| formula | space group | case | method | result | lab value |
|---|---|---|---|---|---|
| ScFe<sub>6</sub>Ga<sub>6</sub> | Immm | - | r2SCAN | volume 13.8 Å^3/atom | volume = 13.99 Å³/atom (diffraction) |
| CaAl<sub>2</sub>O<sub>4</sub> | P2<sub>1</sub> | - | r2SCAN | energy gain upon hole self-trapping 1.066 eV; hole polaron level depth (ε<sub>pol</sub> − E<sub>VBM</sub>) 2.56 eV | - |
| Ca<sub>2</sub>Pd<sub>4</sub>As<sub>3</sub> | I-4m2 | (114) surface plane | PBEsol | surface energy σ 0.87 J/m^2 | - |
| WTe<sub>4</sub>Cl<sub>6</sub> | C2/c | - | HSE06 | calculated smallest direct gap 0.82 eV | - |